When trigonal Zn4S3Te (P3m1, trigonal) is calculated with PBEsol, the energy of formation is -0.65 eV per atom.
When rhombohedral GeSi9 (R3m, rhombohedral) is calculated with PBEsol, the energy of formation is 0.01 eV per atom.
We ran PBE+D3 on tetragonal Ba5SrPbSnO2 (P4/mmm, tetragonal) and found that its energy of formation is -1.44 eV per atom.
We ran SevenNet-0 (machine-learned potential) on rhombohedral Ti2BiAlO6 (R3, rhombohedral) and found that its energy of formation is -2.42 eV per atom.
When monoclinic Ba2Mg3Zr2Co2 (P2/m, monoclinic) is calculated with PET-OMat-S (machine-learned potential), the energy of formation is 0.11 eV per atom.
We ran PBEsol on Mg2Ge2C2SeS (Fmm2) and found that its energy of formation is 0.02 eV per atom.
When Ir2PdZnB2 (Cc) is calculated with PBE, the energy of formation is -0.30 eV per atom.
We ran PBEsol on cubic Hf3ZrC4 (Pm-3m, cubic) and found that its energy of formation is -1.01 eV per atom.
When pyrite-type CuS2 is calculated with PBE, the energy of formation is -0.10 eV per atom.
We ran LDA on GaN (remark: doubtful: it includes the strain energy of another functional's geometry) and found that its energy of formation is -0.71 eV per atom. Experimentally, it has a formation enthalpy of -130 kJ/mol (a quantity whose measured values have been debated).
We ran PBE on trigonal LaLuY2O6 (P3m1, trigonal) and found that its energy of formation is -3.50 eV per atom.
We ran SevenNet-l3i5 (machine-learned potential) on zircon (ZrSiO4) and found that its energy of formation is -3.09 eV per atom. In the lab, ZrSiO4 (I41/amd) shows a formation enthalpy of -2035.5 kJ/mol (zircon, 298 K, drop solution calorimetry).
When orthorhombic ZrTiAl2Sb2 (F222, orthorhombic) is calculated with PBE, the energy of formation is -0.37 eV per atom.
We ran r²SCAN on Mn4CoNi3Al4Si4 (P-43m) and found that its energy of formation is -0.35 eV per atom.
We ran LDA on monoclinic Ti2SiGe (C2/m, monoclinic) and found that its energy of formation is -0.57 eV per atom.
We ran RPBE on tetragonal In2GaP3 (I-4m2, tetragonal) (remark: doubtful: it includes the strain energy of another functional's geometry) and found that its energy of formation is -0.27 eV per atom.
We ran PBE on CoNiFe14N4 (I4/mmm) and found that its energy of formation is -0.03 eV per atom.
We ran PBE+D3(BJ) on a 2D sheet of monoclinic HfSnSe2Te2 (Pm, monoclinic) (1L nanosheet) and found that its energy of formation is -0.52 eV per atom.
When B3 ZnO is calculated with PBEsol, the energy of formation is -1.46 eV per atom. As measured, ZnO (P63mc) has a formation enthalpy of -1.8048 eV/atom (298.15 K).
We ran LDA on NaLiNb2O6 (R3) and found that its energy of formation is -2.90 eV per atom.
We ran PBEsol on orthorhombic YSc2In2N5 (Immm, orthorhombic) and found that its energy of formation is -1.11 eV per atom.
When tetragonal LaRhGe3 (I4mm, tetragonal) is calculated with WC, the energy of formation is -0.78 eV per atom.
We ran PBE+D3(BJ) on monoclinic BiAsSb2Se3Te3 (Pm, monoclinic) and found that its energy of formation is -0.20 eV per atom.
We ran PBE on orthorhombic ScIn2GaN4 (Cmmm, orthorhombic) (remark: doubtful: the cell's symmetry or starting geometry may have kept it from a lower structure) and found that its energy of formation is -0.23 eV per atom.
When cubic SrCaTi2O6 (Fm-3m, cubic) is calculated with LAK, the energy of formation is -3.48 eV per atom.
When rhombohedral NaSbTe2 (R-3m, rhombohedral) is calculated with PBE+D3(BJ) (remark: doubtful: it includes the strain energy of another functional's geometry), the energy of formation is -0.45 eV per atom.
We ran PW91 on hexagonal PbS (P63mc, hexagonal) (remark: doubtful: it includes the strain energy of another functional's geometry) and found that its energy of formation is -0.52 eV per atom. As measured, PbS (Fm-3m) has a formation enthalpy of -0.5203 eV/atom (298 K).
When tetragonal Sc4AlN5 (I4/mmm, tetragonal) is calculated with PBE, the energy of formation is -1.70 eV per atom.
When monoclinic CSi2N4 (P21/m, monoclinic) is calculated with r²SCAN, the energy of formation is -0.52 eV per atom.
When hexagonal Na2LiSb (P63mc, hexagonal) is calculated with MACE-MPA-0+D3(BJ) (machine-learned potential), the energy of formation is -0.45 eV per atom.
When monoclinic MgZnSi2O6 (Cm, monoclinic) is calculated with PBEsol, the energy of formation is -2.57 eV per atom.
When orthorhombic Rb2Pd3Se4 (Fddd, orthorhombic) is calculated with PBEsol, the energy of formation is -0.70 eV per atom.